Calculated properties

We ran GGA-PBE on WAl$_4$ (I4/m) (-1.2% (100) biaxial strain) and found that its lattice parameter c is 3.542 angstrom. We ran revPBE on Sr$_2$MnNiO$_6$ (P4/mmm) and found that its mean density of states in a window of roughly ±0.2 eV centred on E$_F$ is 0.732 states/eV per atom and its highest spin moment of any atom is 2.097 Bohr magnetons. We ran PET-MAD-S 1.6+D3(BJ) (machine-learned potential) on Ga2AlAs3 (I-4m2) and found that its elastic stiffness coefficient c$_{44}$ is 52.78 GPa. We ran Stillinger-Weber (force field) on zinc-blende GaN (F-43m) and found that its polycrystalline transverse sound velocity is 4.177 km s⁻¹ and its Debye temperature derived from elastic moduli is 614.2 K. In the lab, GaN (P63mc) shows a transverse speed of sound of 4.44 km/s (from the single-crystal elastic constants) and a Debye temperature of 600 K (298 K). We ran r²SCAN on TiTa$_5$Ru$_6$ (P2/m) (-3% (010) biaxial strain) and found that its unit-cell parameter a is 5.247 angstrom, its lattice parameter b is 4.498 angstrom, its lattice parameter c is 7.713 angstrom, its theoretical density is 14.30 g/cm3, its average nearest-neighbour interatomic distance is 2.575 angstrom and its shortest Ru nearest-neighbour distance is 2.506 angstrom. We ran MACE-MPA-0 (machine-learned potential) on InOH (Fddd) and found that its bulk modulus B$_0$ is 103 GPa. We ran r²SCAN on ordered W$_{0.75}$Mo$_{0.25}$S$_{0.5}$Se$_{1.5}$ (Pm) (remark: doubtful: it includes the strain energy of another functional's geometry) and found that its formation energy per atom is -0.69 eV per atom. We ran GGA-PBEsol on ordered Ge$_{0.0625}$Si$_{0.9375}$ (Amm2) (-0.8% (010) biaxial strain) and found that its longest Si–neighbour distance in the first coordination sphere is 2.394 angstrom and its ε$_⊥$ (normal to the (010) plane) is 0.438 %. We ran GGA-PBE on HfTi3N4 (C2/m) (-3% biaxial strain in the (100) plane) and found that its volume per atom is 9.8 Å³ per atom. We ran rev-vdW-DF2 on ordered GeS$_{0.125}$Se$_{0.875}$ (Pm) (+2.4% (001) biaxial strain) and found that its theoretical direct band gap is 1.000 eV. We ran PET-MAD-S 1.6 (machine-learned potential) on NbN (I4$_1$md) and found that its volume per atom is 10.9 Å³ per atom. In the lab, NbN (Fm-3m) shows a volume of 10.57 Å³/atom (diffraction). When a sheet of FeBr2 (+3% biaxial strain in its plane) is calculated with DFT-LDA, the total magnetic moment per atom is 1.33 μ_B/atom. When KRbMn$_2$O$_3$ (R$\bar{3}$m) (P = 3 GPa) is calculated with r²SCAN, the total magnetic moment per atom is 1.39 μ_B/atom. We ran GGA-PBEsol on HfZr$_3$CN$_3$ (Amm2) (-3.6% uniaxial strain parallel to [001]) and found that its unit-cell parameter a is 3.249 angstrom, its lattice parameter b is 6.506 angstrom, its lattice parameter c is 8.807 angstrom, its theoretical density is 9.030 g/cm3, its average nearest-neighbour interatomic distance is 2.195 angstrom and its shortest N nearest-neighbour distance is 2.178 angstrom. When Ga$_2$NP (P3m1) (ε$_{biax}$ = +3% in the (0001) plane, all other strains zero) is calculated with GGA-PBEsol, the strain energy E$_s$ is 20.36 meV atom⁻¹ and the mean in-plane stress σ$_∥$ (positive = tensile) is 6.697 GPa. We ran PBEsol0 on GeTiO4 (P-3m1) and found that its theoretical direct band gap is 5.607 eV. We ran SevenNet-l3i5 (machine-learned potential) on PtCu3 (Pm-3m) and found that its volume per atom is 12.9 Å³ per atom. We ran PET-OMat-S (machine-learned potential) on ZnSnN$_2$ (R$\bar{3}$m) and found that its lowest zone-center optical phonon frequency (negative if imaginary) is 47.12 1/cm. When zinc-blende GaSb (F$\bar{4}$3m) (+2.4% (110) biaxial strain) is calculated with MACE-MPA-0+D3(BJ) (machine-learned potential) (remark: without LO-TO splitting), the ω$_{max}$(Γ) is 202 1/cm. Experimentally, GaSb (F-43m) has a highest zone-centre phonon of 226 cm⁻¹ (by Raman scattering, on a bulk sample). When Zr$_2$CrB$_2$ (P4/mbm) is calculated with GGA-PBE (remark: not the ground state), the theoretical density is 6.473 g/cm3, the average nearest-neighbour interatomic distance is 2.243 angstrom, the unit-cell parameter a is 6.208 angstrom, the lattice parameter c is 3.409 angstrom and the mean Zr-site bond distance (CN = 6) is 2.522 angstrom. When SnHgS$_2$ (P4mm) is calculated with rev-vdW-DF2, the mean density of states in a window of roughly ±0.2 eV centred on E$_F$ is 0.191 states/eV per atom and the Fermi-surface average of v$_F$ is 8.601 10⁵ m/s. When AlB$_2$ (P6/mmm) (+0.75% (10$\bar{1}$0) biaxial strain) is calculated with GGA-PBEsol, the lattice parameter c is 3.281 angstrom, the theoretical density is 3.135 g/cm3, the average nearest-neighbour interatomic distance is 1.949 angstrom, the shortest B nearest-neighbour distance is 1.732 angstrom, the longest B–neighbour distance in the first coordination sphere is 1.741 angstrom and the ε$_⊥$ (normal to the (10$\bar{1}$0) plane) is -0.163 %. As measured, unstrained AlB2 (P6/mmm) has a density of 3.17 g/cm³ (theoretical density). As measured, unstrained AlB2 (hexagonal, P6/mmm) has a = 3, c = 3.24 Å. We ran GGA-PBE on ordered Cd$_{0.25}$Hg$_{0.25}$Zn$_{0.5}$S (Cm) (-1.2% (010) biaxial strain) and found that its theoretical direct band gap is 0.846 eV. When SrNiGe (Pnma) is calculated with GGA-PBE, the unit-cell parameter a is 5.738 angstrom, the lattice parameter b is 4.191 angstrom and the lattice parameter c is 11.40 angstrom. Experiment gives it a = 5.727, b = 4.174, c = 11.4 Å (orthorhombic anti-SnFCl type, 300 K, Pnma setting, X-ray diffraction, on the paper's own axes). When a sheet of ZrSnS$_4$ is calculated with HSE06@PBE, the theoretical bandgap energy is 1.20 eV. When SnTi$_3$S$_8$ (P$\bar{4}$) is calculated with BLYP (remark: doubtful: it relaxed to a cell whose proportions differ from the given one's by over 8%), the electron effective mass m* is 2.66 mₑ. When NbW$_2$MoS$_8$ (P3m1) is calculated with r2SCAN+rVV10 (remark: doubtful), the mean density of states in a window of roughly ±0.4 eV centred on E$_F$ is 0.181 states/eV per atom. We ran PET-OMAD-S (machine-learned potential) on SnPbSi (P3m1) and found that its volume per atom is 26.3 Å³ per atom. When Bi4AsO4I (C2/m) is calculated with GGA-PBEsol, the volume per atom is 19.5 Å³ per atom. When 1T-CrTe$_2$ is calculated with DFT-LDA, the electronic DOS g(E$_F$) is 0.511 states/eV per atom, the Fermi-surface average of v$_F$ is 5.054 10⁵ m/s, the near-E$_F$ spin polarization is 59.82 % and the highest spin moment of any atom is 2.424 Bohr magnetons. When Na$_2$LiAsO$_4$ (P$\bar{6}$m2) (fixed Na$_2$LiSbO$_4$ cell) is calculated with GGA-PBEsol, the theoretical bandgap energy is 0.00 eV. When GaAl3N4 (P3m1) (-0.8% uniaxial strain along [0001]) is calculated with GGA-PBEsol, the lowest zone-center optical phonon frequency (negative if imaginary) is 130.8 1/cm, the ⟨ε$_∞$⟩ is 4.824, the mean long-wavelength refractive index is 2.196 and the optical anisotropy Δn (n$_e$ − n$_o$) is 0.041.